First-principles data

Within SevenNet-l3i5 (machine-learned potential), Sr$_{2}$ZrSnO$_{6}$ in P4/mcc, No. 124 is found to have an energy of formation of -2.73 eV/atom.
Within PBE+D4, In6NBr3 in Fm-3m is found to have an energy of formation of 0.05 eV/atom.
β-brass (CuZn) in Pm$\bar{3}$m, No. 221 was studied in DFT-LDA, where its energy of formation equals -0.11 eV/atom. In the lab, it shows a formation enthalpy of -23.9 kJ/mol.
Within PET-OMat-S (machine-learned potential), ordered InAs$_{0.75}$Sb$_{0.25}$ in P3m1, No. 156 is found to have an energy of formation of -0.19 eV/atom.
ordered Pt$_{2}$Ge$_{0.5}$Si$_{0.5}$ in P$\bar{6}$m2, No. 187 was studied in MS2 (remark: doubtful: it includes the strain energy of another functional's geometry), where its energy of formation equals -0.30 eV/atom.
Ba3TiSn2O9 in P-3m1 was studied in DFT (PBE) (remark: doubtful: it includes the strain energy of another functional's geometry), where its energy of formation equals -2.47 eV/atom.
Within DFT (PBE), As$_{4}$OSe$_{4}$Te in Cm, No. 8 (remark: doubtful: it includes the strain energy of another functional's geometry) is found to have an energy of formation of -0.16 eV/atom.
NaPt$_{2}$S$_{3}$ in R$\bar{3}$m, No. 166 was studied in rSCAN (remark: doubtful: it includes the strain energy of another functional's geometry), where its energy of formation equals -0.73 eV/atom.
InGa$_{2}$AlO$_{6}$ in R3, No. 146 (R3 configuration, 23% heteroatomic pairs) was studied in DFT (PBEsol), where its energy of formation equals -2.15 eV/atom.
ordered MgS$_{0.8}$Se$_{0.2}$ in R3m, No. 160 was studied in r2SCAN meta-GGA (remark: doubtful: it includes the strain energy of another functional's geometry), where its energy of formation equals -1.61 eV/atom.
Within DFT (PBE), SnGe2Se3 in Cm is found to have an energy of formation of -0.29 eV/atom.
Within DFT (PBEsol), ordered Ta$_{0.75}$Nb$_{0.25}$C in I4/mmm, No. 139 is found to have an energy of formation of -0.67 eV/atom.
Within DFT (PBE), Ga3P2As in Imm2 is found to have an energy of formation of -0.42 eV/atom.
Fe3Pt2Ni5 in C2/m was studied in DFT (PBE), where its energy of formation equals -0.07 eV/atom.
B$_{5}$AlN$_{3}$Sb$_{3}$ in Pm, No. 6 was studied in r2SCAN meta-GGA (remark: doubtful: it includes the strain energy of another functional's geometry), where its energy of formation equals 0.21 eV/atom.
Within RPBE, ZrPtSi$_{4}$ in Amm2, No. 38 (remark: doubtful: it includes the strain energy of another functional's geometry) is found to have an energy of formation of -0.22 eV/atom.
Within DFT (PBE), KInH2O2 in Pm (remark: doubtful: it includes the strain energy of another functional's geometry) is found to have an energy of formation of -1.03 eV/atom.
Within MACE-MPA-0 (machine-learned potential), Ge$_{2}$SnTiO$_{6}$ in P4mm, No. 99 is found to have an energy of formation of -1.82 eV/atom.
Within DFT (PBEsol), GaYN2 in P3m1 (remark: doubtful: it includes the strain energy of another functional's geometry) is found to have an energy of formation of -1.11 eV/atom.
Within MACE-MPA-0 (machine-learned potential), Sc2Al3BN6 in P3m1 is found to have an energy of formation of -1.22 eV/atom.
Cd$_{4}$Mg$_{2}$S$_{3}$Se$_{3}$ in P3m1, No. 156 was studied in PBE+D3(BJ) (remark: doubtful: it includes the strain energy of another functional's geometry), where its energy of formation equals -0.86 eV/atom.
Y2OTe2 in P-6m2 was studied in DFT (PBEsol) (remark: doubtful: it includes the strain energy of another functional's geometry), where its energy of formation equals -1.90 eV/atom.
K$_{6}$PbNiO$_{5}$ in P$\bar{1}$, No. 2 was studied in PBE+U, where its energy of formation equals -1.40 eV/atom.
TaReSn$_{2}$S$_{8}$ in Pmm2, No. 25 was studied in PBE+D3(BJ), where its energy of formation equals -0.47 eV/atom.